DFT-HSE06 gives trigonal CdZn3Se3Te [P3m1] a calculated energy gap of 0.72 eV. HSE03 gives tetragonal Ta3Ge2 (100) [P4/mbm] (3.4 Å slab) a calculated energy gap of 0.00 eV. PBEsol+DMFT gives Cr3B4 [Immm] a calculated energy gap of 0.00 eV. As measured, it has a band gap of 0 eV (metallic, no gap). DFT (LDA) gives CoAuSn4 [P4/mmm] a calculated energy gap of 0.00 eV. DFT-r2SCAN gives TiCo3 [I4/mmm] (remark: doubtful) a calculated energy gap of 0.00 eV. DFT-PBEsol predicts that orthorhombic Cd2HgSSe2 (010) [Cmc2_1] (7.4 Å slab) has a calculated energy gap of 1.11 eV. MN15 predicts that orthorhombic Cu2CdSiTe4 [Fmm2] has a calculated energy gap of 2.62 eV. DFT-HSE06 gives rhombohedral CaSnO3 [R-3] a calculated energy gap of 4.82 eV. As measured, it has a band gap of 4.4 eV (powder, optical absorption). HSE12s predicts that the (110) surface of TaNb2Mo3 [Amm2] (7.8 Å film) has a calculated energy gap of 0.00 eV. HSE03+SOC predicts that cubic MgLaAgIn (110) [F-43m] (7.7 Å slab) has a calculated energy gap of 0.00 eV. SOGGA predicts that Rh4Co4Hg4AlGa3 [P-43m] has a calculated energy gap of 0.00 eV. rVV10 gives monoclinic Mo3SeS3Te2 [Cm] a calculated energy gap of 0.56 eV. HISS predicts that orthorhombic Cd5S3Te2 (100) [Imm2] (4.3 Å slab) has a calculated energy gap of 3.31 eV. When CdS0.6Te0.4 (alloy) is measured, the optical gap is 1.54 eV (film, direct allowed transition, Tauc plot). HSE06+D3(BJ) predicts that an ultrathin sheet of trigonal YInSe3 [P3m1] (3-layer-thick film) has a calculated energy gap of 0.00 eV. DFT-HSE06 predicts that monoclinic SrZnSn2 (010) [P2_1/m] (13.5 Å slab) has a calculated energy gap of 0.00 eV. DFT-HSE06 predicts that orthorhombic KHS (100) [Cmcm] (4.6 Å slab) has a calculated energy gap of 4.28 eV.